Simulation summary

DFT (PBEsol) gives Co$_{4}$Rh (space group I4/m) an average volume per atom of 11.2 Å^3/atom.

PBEsol+SOC gives L10 CoNi (superlattice, 1/1 stacking) an electronic density of states near the Fermi level (within about 0.4 eV) of 1.187 states/eV per atom, a max. atomic spin moment m$_{s}$ of 1.648 μB and a magnitude of the largest atomic orbital magnetic moment of 0.081 μB. Measurements on CoNi (alloy, Fm-3m) find an ordered moment of 1.8 μB (for Co, neutron diffuse scattering).